Benchmark for C7H4Ag2O6S (P-1)

Volume: measured: 11.41 Å³/atom (295 K, diffraction) | calculated: r2SCAN+rVV10 10.88 Å³/atom